First-principles data

orthorhombic Fe3Sc2Ge5 in Ibam by PBE -> largest single-site spin moment (m_max) 0.000 μB
monoclinic MnBr2 in C2/m by HSE06 -> calculated bandgap energy 4.36 eV; vs experiment: MnBr2 (P-3m1): band gap 5.1 eV (film, 2 layers, 1.7 K, scanning tunnelling spectroscopy)
tetragonal CuRuNb2 in P4mm by PET-OMat-S (machine-learned potential) -> mean atomic volume 15.7 Å³ per atom
orthorhombic Ni3Ru5 in Pmm2, (001)-plane biaxial strain: -2.4% by PET-OMat-S (machine-learned potential) -> mean atomic volume 12.4 Å³ per atom